YIr3B2 (C2/m): calculated and measured properties

Volume: experiment: 13.18 Å³/atom (diffraction) | calculated: r²SCAN 13.96 Å³/atom